Computed values

We ran DFT (PBEsol) on trigonal Al3P2As in P3m1, trigonal (lattice fixed to that of Ga3P2As) and found that its lowest optical phonon at the zone centre (negative if imaginary) is 73.01 cm⁻¹ and its mean electronic relative permittivity is 8.669.
We ran DFT (PBEsol) on PtCu2Al in C2/m (-1% uniaxial strain along [100]) and found that its theoretical band gap is 0.00 eV.
We ran DFT (PBEsol) on monoclinic LuScSi2O7 in C2, monoclinic and found that its theoretical band gap is 4.73 eV.
When W3MoSe8 in Pmm2 (+1.2% uniaxial strain along [010]) is calculated with HSE06@PBE, the theoretical band gap is 1.30 eV.
Experiment gives Lu2O3 (Ia-3) a band gap of 5.5 eV (optical edge). When A-type Lu2O3 in P-3m1, trigonal is calculated with LAK, the theoretical smallest direct gap is 4.918 eV.
When monoclinic Ga3AsP2O12 in C2, monoclinic (+0.8% equibiaxial strain in (100)) is calculated with HSE06@PBE, the theoretical band gap is 5.91 eV.
When FeZn13 (C2/m) is measured, the volume is 14.66 Å³/atom (293 K, diffraction). When zeta phase FeZn13 is calculated with PW91, the volume is 13.9 Å³ per atom.
When orthorhombic ReMoO6 in Pmm2, orthorhombic (uniaxially strained by -1.5% along [010]) is calculated with DFT (PBEsol), the density of states within about 0.2 eV of the Fermi level is 0.150 states/eV per atom and the uniaxial stress, positive in tension is -8.053 GPa.
We ran DFT-LDA on ZrMn2 Laves phase and found that its density of states within about 0.4 eV of the Fermi level is 1.244 states/eV per atom, its spin polarisation near the Fermi level is 12.50 % and its largest spin moment on one atom is 0.980 μB.
We ran r2SCAN meta-GGA on PbTiN2 in P4/nmm and found that its theoretical smallest direct gap is 0.877 eV.
When tetrataenite (NiFe) (uniaxially strained by +1% along [001]) is calculated with EAM (force field), the energy relative to the unstrained cell is 0.263 meV/atom and the uniaxial stress, positive in tension is 0.766 GPa.
As measured, MnFe2O4 (Fd-3m) has a saturation moment per atom of 0.71 μB. When spinel MnFe2O4 is calculated with optB86b-vdW+U, the net moment is 0.71 μB per atom.
When rhombohedral Ga4TeSe2S in R3m, rhombohedral (-2.4% equibiaxial strain in (0001)) is calculated with PBE+D3(BJ), the volume is 24.2 Å³ per atom.
When tetragonal FePdNiPt in P4/mmm, tetragonal (-2.4% equibiaxial strain in (001)) is calculated with MACE-MPA-0 (machine-learned potential), the energy relative to the unstrained cell is 13.57 meV/atom and the mean in-plane stress, positive in tension is -6.875 GPa.
When TaSiC2 in Pm is calculated with MACE-MPA-0 (machine-learned potential), the energy of formation is 0.00 eV per atom.
When HfZrN2 in P-6m2 is calculated with DFT (PBEsol), the energy of formation is -1.89 eV per atom.
Measurements on ZnCu (Pm-3m) find a bulk modulus of 116.2 GPa (from measured elastic constants). When β-brass (ZnCu) is calculated with DFT (PBEsol), the bulk modulus is 136 GPa.
We ran DFT (PBE) on monoclinic Ru3Co2Al5 in P2/m, monoclinic (+1.5% axial strain along [100] at fixed cross-section) and found that its density of states within about 0.2 eV of the Fermi level is 0.637 states/eV per atom, its energy relative to the unstrained cell is 2.761 meV/atom and its uniaxial stress, positive in tension is 4.750 GPa.
When tetragonal Ca3BiTaO7 in I4mm, tetragonal (at 1 gigapascals) is calculated with PBE+D3(BJ), the change in volume is -2.310 %.
In the lab, unstrained MgCr2O4 (I41/amd) shows an ordered moment of 1.94 μB (for Cr, neutron diffraction). We ran mBJ on tetragonal MgCr2O4 in I41/amd, tetragonal (+1% equibiaxial strain in (001)) and found that its hole mass (harmonic mean over directions) is 2.496 m_e and its largest spin moment on one atom is 2.739 μB.
We ran DFT (PBEsol) on cubic perovskite SrTiO3 (at 3 gigapascals) (remark: doubtful) and found that its hole mass (harmonic mean over directions) is 1.100 m_e.
We ran SevenNet-0 (machine-learned potential) on Sn2TiSiO8 in Cmm2 and found that its energy of formation is -2.20 eV per atom.
We ran PET-OMAD-S (machine-learned potential) on tetragonal Hf5Zr2C7 in I4/mmm, tetragonal and found that its volume is 12.4 Å³ per atom.
We ran DFT-LDA on trigonal Sn3N4 in P31c, trigonal and found that its mean electron mass is 0.10 electron masses.